First-principles data

r²SCAN predicts that La5Ru3In2 intermetallic in I213, cubic has a volume of 26.0 Å³/atom.
HSE predicts that the indium aluminum arsenide In3Al5As8 in C2, monoclinic has a volume of 24.8 Å³/atom.
r2SCAN+rVV10 predicts that Sn2InAgSiN4 in P21/c, monoclinic has a volume of 15.5 Å³/atom.
r²SCAN gives beta-Pt2Si a volume of 14.6 Å³/atom. In the lab, Pt2Si (I4/mmm) shows a volume of 15.49 Å³/atom (diffraction).
r²SCAN predicts that the zirconium manganese nitride Zr3Mn3N in Fd-3m, cubic has a volume of 16.1 Å³/atom.
r2SCAN+rVV10 gives CuNi3V4Te8 in Pm a volume of 22.4 Å³/atom.
r²SCAN gives Mo3S4 in R-3 a volume of 19.3 Å³/atom. As measured, it has a volume of 18.99 Å³/atom (diffraction).
r²SCAN predicts that SrNb in Pbcm has a volume of 36.1 Å³/atom.
r²SCAN gives the rubidium titanium cadmium arsenide RbTiCdAs2 in Cccm, orthorhombic a volume of 27.9 Å³/atom.
r2SCAN+rVV10 gives Sr3As4O12I2 in P-3, trigonal a volume of 17.2 Å³/atom.
r2SCAN+rVV10 gives Mn2ZnSiS5 in C222, orthorhombic a volume of 20.8 Å³/atom.
SCAN gives antiperovskite La3AlN in Pm-3m a volume of 26.3 Å³/atom.
r²SCAN gives the lead copper oxide PbCuO2 in Imma, orthorhombic a volume of 14.2 Å³/atom.
r2SCAN+rVV10 gives Zn2SnO6C in P-1, triclinic a volume of 10.5 Å³/atom.
r2SCAN+rVV10 gives Sb3Te5 in C2/m, monoclinic a volume of 32.8 Å³/atom.
r2SCAN+rVV10 predicts that IrN2O7 in P1 has a volume of 12.0 Å³/atom.
r²SCAN predicts that Ga2Ru3MnZr6O2 in Imm2, orthorhombic has a volume of 15.6 Å³/atom.
r2SCAN+rVV10 predicts that H3O15Ru3S2 in R3m, rhombohedral has a volume of 11.0 Å³/atom.
r²SCAN predicts that the lutetium molybdenum oxide Lu2MoO5 in P2/m, monoclinic has a volume of 12.6 Å³/atom.
r2SCAN+U predicts that Li2FeF4 in P21/c has a volume of 9.8 Å³/atom.
r²SCAN gives HfTa2W4 intermetallic in R-3m, rhombohedral a volume of 17.9 Å³/atom.
r2SCAN+rVV10 gives Ga2TeF4 in Cmcm, orthorhombic a volume of 18.7 Å³/atom.
r2SCAN+U predicts that the gallium chromium oxide Ga2CrO5 in Pnnm, orthorhombic has a volume of 12.4 Å³/atom.
GGA-PBEsol predicts that Hf2Ni9Sn in P-3m1 has a volume of 12.4 Å³/atom.
r2SCAN+U gives NiTe2O5 in Pnma, orthorhombic a volume of 14.4 Å³/atom. Experimentally, it has a volume of 14.20 Å³/atom (diffraction).
r²SCAN predicts that Cu3Zn3In intermetallic in P21/m, monoclinic has a volume of 14.5 Å³/atom.
r2SCAN+rVV10 predicts that GaBeSiP3 in I-42d, tetragonal has a volume of 17.7 Å³/atom.
r2SCAN+rVV10 gives Mn2GeVTe2 in Cmcm, orthorhombic a volume of 21.0 Å³/atom.
r2SCAN+rVV10 gives orthorhombic Ag2SO4 a volume of 13.4 Å³/atom. As measured, it has a volume of 13.40 Å³/atom (diffraction).
r²SCAN gives AlScSiO5 in P-1, triclinic a volume of 11.4 Å³/atom.
r²SCAN gives Co4Zn intermetallic in I4/m, tetragonal a volume of 11.2 Å³/atom.
r²SCAN gives the uranium nitride U3N5 in P21/c, monoclinic a volume of 14.2 Å³/atom.